{"formula": "KNbSe3", "sg": "#221", "xc": "DFT (r2SCAN)", "mean atomic volume [Å^3/atom]": 26.5}
{"formula": "LaDyNi4Ga2", "sg": "P-6m2", "xc": "PET-OMat-S (machine-learned potential)", "mean atomic volume [Å^3/atom]": 17.3}
{"formula": "Ge2SnS3", "sg": "P-3m1", "xc": "B3LYP", "mean atomic volume [Å^3/atom]": 22.8}
{"formula": "cubic germanium telluride", "experimental value": "volume = 26.81 Å³/atom (diffraction)", "xc": "DFT (LDA)", "mean atomic volume [Å^3/atom]": 25.2}